Computed values

Q: What does DFT-PBEsol give for Sc2C3N6 (space group C2/m) (remark: without LO-TO splitting)?
A: The highest optical phonon frequency at Γ is 2105 cm⁻¹.

Q: What does DFT-PBEsol give for ordered AlP₀.₅Sb₀.₅ (space group #26) (+2.4% uniaxial strain along [001], other dimensions held) (remark: doubtful)?
A: The mean high-frequency relative permittivity is 10.55 and the n_avg (long-wavelength limit, mean over directions) is 3.248.

As measured, unstrained Cu2GeSe3 (Cc) has a volume of 21.48 Å³/atom (293 K, diffraction).
Task: estimate the DFT-r2SCAN result for orthorhombic Cu₂GeSe₃ (space group #44) (+0.5% biaxial strain in the (001) plane).
Answer: volume per atom 21.7 Å³/atom

Q: What does LAK give for SrYRu₂Ge₂ (space group #99) (on the lattice of SrCaRu2Ge2)?
A: The near-Fermi-level density of states (DOS, window half-width ≈ 0.2 eV) is 0.616 states/eV per atom.

Q: What does DFT-r2SCAN give for CsLiSeO₄ (space group #216)?
A: The a-axis lattice constant is 8.136 Å, the crystallographic density D_x is 3.487 g/cc and the mean nearest-neighbor separation is 1.924 Å.

Q: What does DFT-HSE06 give for Ce₂N₂Se (space group #164) (-1% biaxial strain in the (0001) plane)?
A: The volume per atom is 18.0 Å³/atom.

Task: estimate the PET-OMAD-S (machine-learned potential) result for Cd3Sn3S2Se4 (space group P-3m1) (remark: without LO-TO splitting).
Answer: highest optical phonon frequency at Γ 222 cm⁻¹

Q: What does HISS+SOC give for TaWSe₃S (space group #6) (+0.75% biaxial strain in the (001) plane)?
A: The calculated bandgap is 0.00 eV.

Task: estimate the DFT-r2SCAN result for Ca₂AlIn₃O₈ (space group #6) (remark: doubtful: the cell and its end members may not have kept one structure).
Answer: formation energy referenced to the P21/m phases of CaAl₂O₄ and CaIn₂O₄ 36.4 meV atom⁻¹

Task: estimate the DFT-r2SCAN result for Zn₄OTeS₂ (space group #111) (remark: doubtful).
Answer: hole effective mass (harmonic mean over directions) 0.260 m₀

Q: What does MS-B86bl give for Li₃AuSe₂ (space group #167)?
A: The E_f is -0.95 eV atom⁻¹.

Q: What does PET-OMat-S (machine-learned potential) give for Mg₂LaCu₂ (space group #139)?
A: The softest optical mode frequency at q = 0 (negative if unstable) is 91.89 cm⁻¹.

Task: estimate the DFT-PBEsol result for Co2Al2Si (space group P-3m1) (+2% uniaxial strain along [0001]).
Answer: softest optical mode frequency at q = 0 (negative if unstable) 223.9 cm⁻¹

Q: What does DFT-PBEsol give for Ir₁₀NiAg (space group #139)?
A: The v_L (polycrystal) is 5.268 km/s, the transverse sound velocity v_t of the polycrystalline aggregate is 2.980 km/s and the θ_D from elastic constants is 409.6 K.

Task: estimate the DFT-PBEsol result for Cu2MgSnS4 (space group I-4).
Answer: a-axis lattice constant 5.423 Å, unit cell dimension c 11.00 Å, crystallographic density D_x 4.090 g/cc and mean nearest-neighbor separation 2.319 Å

Q: What does DFT-PBEsol give for RbAg₂RhF₆ (space group #148)?
A: The static relative permittivity is 6.8.

Q: What does WC give for YLuH4 (space group P4/mmm) (1 + 1 superlattice)?
A: The E_f is -0.76 eV atom⁻¹.

Q: What does DFT-r2SCAN give for Ga₃B₂P₃Sb₂ (space group #160) (-0.5% biaxial strain in the (0001) plane)?
A: The volume per atom is 19.4 Å³/atom.

Task: estimate the DFT-r2SCAN result for LaGaSe₂ (space group #4).
Answer: hole effective mass (harmonic mean over directions) 0.648 m₀, polycrystalline shear modulus in the Voigt-Reuss-Hill approximation 33.32 GPa, Young's modulus E in the Hill approximation 82.89 GPa, VRH Poisson's ratio 0.244 and v_L (polycrystal) 4.038 km/s

Q: What does BEEF-vdW give for LiHfIrGe (space group F-43m)?
A: The calculated E_g (direct) is 1.321 eV.

Q: What does r²SCAN+SOC give for TiCu2Al (space group Fm-3m)?
A: The near-Fermi-level density of states (DOS, window half-width ≈ 0.2 eV) is 0.406 states/eV per atom and the mean Fermi velocity ⟨v_F⟩ is 5.193 10⁵ m/s.

Task: estimate the LAK result for Ba₂IrO₄ (space group #139) (+1% biaxial strain in the (110) plane).
Answer: near-Fermi-level density of states (DOS, window half-width ≈ 0.2 eV) 0.512 states/eV per atom

Task: estimate the HLE17 result for GaAl₂B₂As₅ (space group #160).
Answer: hole effective mass (harmonic mean over directions) 0.186 m₀

Q: What does DFT-HSE06 give for Cd₄SSeTe₂ (space group #8)?
A: The crystallographic density D_x is 5.443 g/cc, the mean nearest-neighbor separation is 2.651 Å, the a-axis lattice constant is 14.78 Å, the unit cell dimension b is 4.443 Å, the unit cell dimension c is 7.699 Å and the conventional-cell β is 100.0 °.

Q: What does DFT-HSE06 give for K₂YBiSeS₃ (space group #6)?
A: The formation energy referenced to the P2/m phases of K₂YBiS₄ and K₂YBiSe₄ is 7.934 meV atom⁻¹.

Q: What does DFT-PBEsol give for Ti₂NP (space group #160) (on the lattice of Ti2NAs) (remark: doubtful)?
A: The room-temperature resistivity is 25.2 μΩ cm.

Task: estimate the DFT-HSE06 result for Cd2SnGeP4 (space group I-4).
Answer: softest optical mode frequency at q = 0 (negative if unstable) 64.37 cm⁻¹

Q: What does DFT-PBEsol give for Sn₃Te₂Se (space group #155) (remark: without LO-TO splitting)?
A: The highest optical phonon frequency at Γ is 106 cm⁻¹.

Q: What does DFT-HSE06 give for CuGaCl₄ (space group #82)?
A: The calculated E_g (direct) is 3.943 eV.

Task: estimate the DFT (LDA) result for Zr₄O (space group #221).
Answer: near-Fermi-level density of states (DOS, window half-width ≈ 0.2 eV) 0.748 states/eV per atom

Task: estimate the r²SCAN+rVV10 result for Cs₃RbPb₄Br₁₂ (space group #6).
Answer: calculated bandgap 3.21 eV

Task: estimate the DFT-r2SCAN result for YLu₃Co₄ (space group #8).
Answer: avg. distance from Y to its 7 NNs 2.906 Å and avg. distance from Lu to its 7 NNs 2.882 Å